DFT results

Task: estimate the DD-r2SCANH result for La2YCuO6 (P2/m, #10).
Answer: theoretical band gap 2.68 eV

Task: estimate the PBEsol+SOC result for EuAgTeF (P4/nmm, #129).
Answer: theoretical band gap 0.00 eV

Q: What does HSE06 give for ThCr2Si2-type GdIr2Si2 (biaxially strained by -2% in the (001) plane)?
A: The theoretical band gap is 0.00 eV.

Task: estimate the r2SCAN result for AgCuTl2Te4 (I-4).
Answer: theoretical band gap 0.00 eV

Task: estimate the LDA result for Ca2VO4 (I4/mmm, #139) (constrained to the Sr2VO4 lattice).
Answer: theoretical band gap 0.00 eV

Q: What does r2SCAN+D3(BJ) give for HfSeHI (Cm, #8)?
A: The theoretical band gap is 2.07 eV.

Q: What does HSE06 give for CuCd2InS4 (I-42m)?
A: The theoretical band gap is 1.50 eV.

Task: estimate the HSE06 result for ordered Sc0.25In0.25Al0.5N (R-3m, #166) (at 2.5 gigapascals).
Answer: theoretical band gap 2.70 eV

Q: What does LAK give for Sr8RuIr3 (Pm-3m) (+2% uniaxial strain along [111])?
A: The theoretical band gap is 0.00 eV.

Task: estimate the HSE06 result for MgCu2GeTe4 (I-42m, #121) (biaxially strained by +4.5% in the (001) plane).
Answer: theoretical band gap 0.75 eV

Q: What does optB86b-vdW give for tetraarsenic pentasulfide (As4S5) (P2_1, #4) (constrained to the P4S5 lattice)?
A: The theoretical band gap is 1.54 eV.

Q: What does HSE06 give for Fe5Pt (Cmmm, #65)?
A: The theoretical band gap is 0.00 eV.

Q: What does HSE06+D3(BJ) give for NbZr2S3Te3 (Cm)?
A: The theoretical band gap is 0.00 eV.

Q: What does HSE06 give for LaSe2 (C2/m)?
A: The theoretical band gap is 2.01 eV.
When LaSe2 (P21/c) is measured, the band gap is 1.06 eV (film, optical transmission).

Task: estimate the HSE06 result for ordered Sr2.5Ca0.5Ag2Zn (C2/m, #12) (at 8 gigapascals).
Answer: theoretical band gap 0.00 eV

Task: estimate the DD-r2SCANH result for cadmium orthostannate (Cd2SnO4) (Pbam, #55).
Answer: theoretical band gap 2.82 eV

Task: estimate the PBEsol result for ordered In0.75Ga0.25P0.5As0.5 (Amm2, #38) (+2.25% shear, axes [100] and [010]).
Answer: theoretical band gap 0.00 eV

Q: What does HISS give for Ti3Si (Pmmn, #59)?
A: The theoretical band gap is 0.00 eV.

Q: What does SCAN+rVV10 give for ordered SnS0.4Se0.4Te0.2 (R3m, #160)?
A: The theoretical band gap is 0.27 eV.

Q: What does optB86b-vdW give for ZrV3B4 (Pmm2, #25)?
A: The theoretical band gap is 0.00 eV.

Q: What does vdW-DF2 give for ordered Nb4Al0.5Ga0.5Ge (P422, #89)?
A: The theoretical band gap is 0.00 eV.

Task: estimate the r2SCAN result for ordered Sn0.25Ge0.5Si0.25O2 (P-4, #81).
Answer: theoretical band gap 4.02 eV

Task: estimate the DSH result for LiCuGa2Se4 (I-42m) (+1% uniaxial strain along [100], other dimensions held).
Answer: theoretical band gap 2.09 eV

Q: What does HSE06 give for La3YPd4O10 (Pm, #6)?
A: The theoretical band gap is 2.88 eV.